DFT results

At the MACE-MPA-0 (machine-learned potential) level, hexagonal NbCuB (No. 189) shows an average volume per atom of 11.4 Å³/atom.
According to HSE06 hybrid DFT, monoclinic Rb2LaBiS4 (No. 10) has a hole effective mass mh* harmonically averaged over directions of 0.664 m0.
At the N12 level, cubic Cd3GeN (No. 221) shows an average volume per atom of 18.7 Å³/atom.
At the DFT-LDA level, zircon-type BNbO4 shows a computed smallest direct gap of 2.869 eV.
At the MACE-MPA-0 (machine-learned potential) level, tetragonal Au2CuSbSe4 (No. 121) (external pressure of 2 GPa) (remark: without LO-TO splitting) shows a top zone-centre optical mode of 173 cm^-1.
According to AM05, L12 Pd3Sn (+2.4% (001) biaxial strain) has a strain-induced change in total energy of 10.30 meV/atom and a mean in-plane stress σ∥ (positive = tensile) of 4.530 GPa.
According to HISS+SOC, antiperovskite Sr3PbO (Pm-3m) (-1% biaxial strain in the (110) plane) has an average volume per atom of 26.7 Å³/atom. Experiment gives unstrained Sr3PbO (Pm-3m) a volume of 27.32 Å³/atom (diffraction).
According to PET-MAD-S 1.6+D3(BJ) (machine-learned potential), rhombohedral ordered Ga0.5Al0.5P0.5As0.5 (No. 160) (uniaxial strain ε = -3% along [0001]) has a lowest zone-center optical phonon frequency (negative if imaginary) of 69.31 cm^-1.
According to DFT (PBEsol), CsCl-type RuSi (No. 221) (uniaxial strain ε = -3.6% along [111]) (remark: without LO-TO splitting) has a top zone-centre optical mode of 334 cm^-1.
According to MACE-MPA-0 (machine-learned potential), rhombohedral Al3B2P3N2 (No. 160) has a formation energy per atom of -0.26 eV/atom.
According to r2SCAN meta-GGA, orthorhombic ordered Sn0.25Si0.75 (No. 44) (uniaxial strain ε = -1.6% along [001]) has a lowest zone-center optical phonon frequency (negative if imaginary) of 51.01 cm^-1.
At the HSEsol level, CaSrNF (R3m) shows a computed Eg of 2.54 eV.